DFT results

r2SCAN+rVV10 predicts that Ba₂Bi₂Se₅ (#164) has an effective mass of electrons of 0.26 m_e.
Experiment gives unstrained Cu (Fm-3m) a volume of 11.81 Å³/atom (diffraction). MACE-MPA-0 (machine-learned potential) predicts that hcp copper (#194) (+2% biaxial strain in the (11-20) plane) has a volume per atom of 12 Å^3/atom.
MACE-MPA-0 (machine-learned potential) predicts that InGaAsSb (#160) (+3% biaxial strain in the (10-10) plane) has a strain energy Es of 12.95 meV atom⁻¹ and an average in-plane stress (tensile positive) of 2.260 GPa.
GFN1-xTB (tight binding) predicts that RuCo4Si10 (C2/m) (at 2 GPa) has a volume per atom of 14 Å^3/atom.
r2SCAN+rVV10 gives Ga2SeS (P-6m2) a lattice parameter along the a axis of 3.667 Å, a unit-cell parameter c of 15.81 Å, a crystal density of 4.519 g cm⁻³, a mean nearest-neighbour distance of 2.393 Å, a shortest Ga–neighbor distance in the first coordination shell of 2.355 Å and a longest Ga bond length in the first coordination shell of 2.437 Å.
GGA-PBE predicts that cubic Laves phase ZrW₂ (+2.25% biaxial strain in the (001) plane) has a density of states within about 0.2 eV of the Fermi energy of 0.479 states/eV per atom, a strain energy Es of 16.78 meV atom⁻¹ and an average in-plane stress (tensile positive) of 6.321 GPa.
GGA-PBEsol predicts that Ga₃Al₃N₅P (#8) (+1.5% biaxial strain in the (001) plane) has a lattice parameter along the a axis of 12.31 Å, a unit-cell parameter b of 3.304 Å, a unit-cell parameter c of 7.638 Å, a crystal density of 4.339 g cm⁻³, a mean nearest-neighbour distance of 1.952 Å and a shortest Al–neighbor distance in the first coordination shell of 1.854 Å.
rigid-ion Morse (force field) predicts that Zr₂TiGeO₈ (#8) (at 20 GPa) has a volume per atom of 12 Å^3/atom.